Calculated properties

When SiP (Cmc21) at ambient pressure is measured, the band gap is 1.71 eV. HSE06+D3(BJ) predicts that rhombohedral SiP (R3m, No. 160) (under 1 GPa) has a computed energy gap of 0.6 eV.